Formula, Symmetry, Method, Remark, Result, measured
orthorhombic SrMnO3, "C222_1, orthorhombic", GGA-PBEsol, -, computed direct gap Eg^dir 1.80 eV, "SrMnO3 (4H hexagonal perovskite, P63/mmc): band gap 2.5 eV (film, UV-Vis transmission)"
triclinic Rb3Na2Gd5O10, "P-1, triclinic", r²SCAN, -, mass density 6.16 g/cm^3; energy relative to the most stable decomposition products 53 meV/atom; cohesive energy Ec 5.49 eV per atom, -
trigonal U2PN2, "P-3m1, trigonal", r²SCAN, -, formation energy from the elements -1.6 eV per atom, -
Tb2Rh3Cu, R-3m, r²SCAN, 4f levels left out, computed VBM–CBM gap 0.0 eV, -